Simulation summary

DFT (r2SCAN) predicts that HfOsBe2 (space group Fm-3m) has an average volume per atom of 12.6 Å^3/atom. DFT (PBEsol) gives La2RuOs3 (space group R-3m) an average volume per atom of 18.7 Å^3/atom. DFT (r2SCAN) gives MgPt2Be (space group P4/mmm) an average volume per atom of 13.4 Å^3/atom. r2SCAN+rVV10 gives NbReO6 (space group I4) an average volume per atom of 13.6 Å^3/atom. DFT (PBEsol) gives antiperovskite Ca3BiN an average volume per atom of 22.8 Å^3/atom. When it is measured, the volume is 23.36 Å³/atom (diffraction). DFT (r2SCAN) predicts that Sc2Ni2In (space group P4/mbm) has an average volume per atom of 16.9 Å^3/atom. r2SCAN+rVV10 gives CaNbO2N (space group Cc) an average volume per atom of 12.5 Å^3/atom. DFT (r2SCAN) predicts that rhombohedral CaC6 has an average volume per atom of 10.3 Å^3/atom. hybrid DFT (HSE06) gives BaO (space group P4/nmm) an average volume per atom of 21.0 Å^3/atom. DFT (r2SCAN) gives YF3 (space group Cmcm) an average volume per atom of 12.0 Å^3/atom. Measurements on YF3 (Pnma) find a volume of 11.95 Å³/atom (diffraction). r2SCAN+D4 gives CuNbCl6 (space group P3) an average volume per atom of 24.6 Å^3/atom. DFT (r2SCAN) predicts that AcAu3 (space group Fm-3m) has an average volume per atom of 24.1 Å^3/atom. DFT (PBEsol) predicts that Cs2Pd3Si3 (space group P-62m) has an average volume per atom of 27.5 Å^3/atom. rev-vdW-DF2 gives BiCdI2 (space group R-3m) an average volume per atom of 36.8 Å^3/atom. DFT (PBE) gives AgAlTe2 (space group Pmc2_1) an average volume per atom of 31.4 Å^3/atom. In experiments on AgAlTe2 (I-42d), the volume is 29.31 Å³/atom (diffraction). DFT (r2SCAN) predicts that CsLiSn2 (space group R-3m) has an average volume per atom of 35.4 Å^3/atom. DFT (r2SCAN) gives ScMgRh4Pb2 (space group R-3m) an average volume per atom of 16.8 Å^3/atom. DFT (r2SCAN) gives YCuSi2 (space group Cmcm) an average volume per atom of 16.8 Å^3/atom. DFT (r2SCAN) predicts that Cu20Ge19O30 (space group P2/m) has an average volume per atom of 10.8 Å^3/atom. r2SCAN+rVV10 gives BaI2 (space group P-3m1) an average volume per atom of 51.2 Å^3/atom. Experiment gives BaI2 (Pnma) a volume of 42.18 Å³/atom (diffraction). r2SCAN+rVV10 predicts that BaBeCl4 (space group I-4) has an average volume per atom of 23.2 Å^3/atom. DFT (r2SCAN) gives antiperovskite Mn3SnN an average volume per atom of 13.7 Å^3/atom. DFT (r2SCAN) predicts that BaPbTi2O6 (space group I4mm) has an average volume per atom of 13.0 Å^3/atom. DFT (r2SCAN) predicts that HoZrSb (space group I4/mmm) has an average volume per atom of 25.0 Å^3/atom. DFT (r2SCAN) predicts that Cs2PaF7 (space group C2/c) has an average volume per atom of 18.4 Å^3/atom. Experiment gives Cs2PaF7 (C2/c) a volume of 18.07 Å³/atom (100 K, diffraction). DFT (r2SCAN) predicts that Ti2NbH2 (space group I4/mmm) has an average volume per atom of 11.2 Å^3/atom. r2SCAN+rVV10 predicts that LuSe3 (space group Cmcm) has an average volume per atom of 22.2 Å^3/atom. DFT (PBEsol) gives Ni3Be2Si2 (space group R-3m) an average volume per atom of 10.4 Å^3/atom. r2SCAN+rVV10 predicts that PdSeS (space group P3m1) has an average volume per atom of 18.6 Å^3/atom. rev-vdW-DF2 gives CuInCl4 (space group I-4) an average volume per atom of 26.0 Å^3/atom. hybrid DFT (HSE06) predicts that InGa3O6 (space group R3) has an average volume per atom of 10.3 Å^3/atom. DFT (r2SCAN) predicts that Sc4Pb2C (space group I4/mmm) has an average volume per atom of 21.7 Å^3/atom.